Calculated properties

r²SCAN predicts that InGaAl2Bi3As [Pmm2] has a mean atomic volume of 31 A^3/atom.
r²SCAN predicts that NiPd3Si4 [P21/m] has a mean atomic volume of 14 A^3/atom.
r²SCAN predicts that Sr2Rh3Ir2B4 [F222] has a mean atomic volume of 14 A^3/atom.
r2SCANh predicts that LaAgTi2O6 [R3] has a mean atomic volume of 12 A^3/atom.
HSEsol gives BaAl4C2N2 [P42/m] a mean atomic volume of 12 A^3/atom.
r²SCAN predicts that Fe3Co4Si [Im-3m] has a mean atomic volume of 11 A^3/atom.
r²SCAN gives Ni2Rh2Pt [I4/mmm] a mean atomic volume of 13 A^3/atom.
r²SCAN gives MgCu3H [Pm-3m] a mean atomic volume of 11 A^3/atom.
r²SCAN gives TlO [R-3m] a mean atomic volume of 17 A^3/atom.
r2SCAN+rVV10 predicts that ordered Sn0.5Ge0.5S [Pmc21] has a mean atomic volume of 23 A^3/atom.
r²SCAN predicts that post-perovskite CaPtO3 has a mean atomic volume of 11 A^3/atom. In experiments on it, the volume is 11.40 Å³/atom (diffraction).
r2SCAN+rVV10 predicts that Zn3CoS4 [P-43m] has a mean atomic volume of 19 A^3/atom.
r2SCAN+D4 gives TmOBr [R-3m] a mean atomic volume of 20 A^3/atom.
r²SCAN predicts that zircon-type YAsO4 [I41/amd] has a mean atomic volume of 13 A^3/atom. Experiment gives YAsO4 (I41/amd) a volume of 12.40 Å³/atom (diffraction).
r²SCAN gives MgAlB4 [P6/mmm] a mean atomic volume of 9 A^3/atom.
r²SCAN gives ZrNF [Pmmn] a mean atomic volume of 13 A^3/atom.
r²SCAN gives BaCeN2 [R-3m] a mean atomic volume of 19 A^3/atom.
r2SCAN+rVV10 predicts that HgCdAs4 [Pc] has a mean atomic volume of 27 A^3/atom.
r2SCANh gives YAgO2 [R-3m] a mean atomic volume of 16 A^3/atom.
r2SCAN+rVV10 gives ordered SnTe0.5Se0.5 [R3m] a mean atomic volume of 29 A^3/atom.
HSE06 predicts that AlSbO4 [I41md] has a mean atomic volume of 10 A^3/atom.
r²SCAN gives Li2MgB4 [R-3m] a mean atomic volume of 11 A^3/atom.
optB86b-vdW predicts that LiB2C2 [P-3m1] has a mean atomic volume of 8 A^3/atom.
HSE06 predicts that ordered In0.25Al0.75As [I-42m] has a mean atomic volume of 24 A^3/atom.
r²SCAN predicts that NaTl2BiF6 [C2/c] has a mean atomic volume of 18 A^3/atom.
r²SCAN gives CuAlSi [P63/mmc] a mean atomic volume of 14 A^3/atom.
r2SCAN+rVV10 gives Al2GeSe [I-42d] a mean atomic volume of 24 A^3/atom.
r2SCANh predicts that Rb2BaSnTe4 [P21/c] has a mean atomic volume of 43 A^3/atom.
r²SCAN predicts that Ca2Th3BAs3 [P63/mcm] has a mean atomic volume of 24 A^3/atom.
r2SCAN+U gives BaCu2GeO4 [I41/acd] a mean atomic volume of 16 A^3/atom.
r2SCAN+D4 gives Bi2Te [P-3m1] a mean atomic volume of 35 A^3/atom.
r²SCAN gives MoO3 [Ama2] a mean atomic volume of 16 A^3/atom. In the lab, MoO3 (Pnma) shows a volume of 12.68 Å³/atom (293 K, diffraction).